Simulation summary

CoPd5 in Cmmm
functional: r2SCAN
B_0: 180 GPa

HfZr2Au2N2 in R-3m
functional: r2SCAN
B_0: 173 GPa

Na3As in P63/mmc
functional: r2SCAN+rVV10
B_0: 26 GPa
observed: bulk modulus = 24.5 GPa (α)

HfTiO4 in P2/c
functional: r2SCAN
B_0: 200 GPa
observed: HfTiO4 (columbite-type (alpha-PbO2), disordered cations, Pbcn): bulk modulus = 147 GPa (ceramic, 300 K, high-pressure x-ray diffraction)

La3N4H3 in R3m
functional: r2SCAN
B_0: 93 GPa

CaNiRuB2 in I-4m2
functional: r2SCAN
B_0: 98 GPa

Ca6FeCrN6 in Amm2
functional: r2SCAN
B_0: 94 GPa

Sr2PbBi2Si3O12 in P-1
functional: r2SCAN
B_0: 55 GPa

Ca3GeSe2S2 in Cmc2_1
functional: r2SCAN+rVV10
B_0: 50 GPa

Cs5Ba4Ta4O16 in Cmmm
functional: r2SCAN+rVV10
B_0: 26 GPa

Li2CuN in P-3m1
functional: r2SCAN
B_0: 80 GPa

In8AlAs9 in Cmc2_1
functional: r2SCAN+rVV10
B_0: 62 GPa

Sc2S3 in Pnma
functional: r2SCAN
B_0: 92 GPa

FeSi22O44(PO4) in P1
functional: r2SCAN
B_0: 38 GPa

rhombohedral Mn5Al8
functional: r2SCAN
B_0: 87 GPa

V4Os in I4/m
functional: r2SCAN
B_0: 242 GPa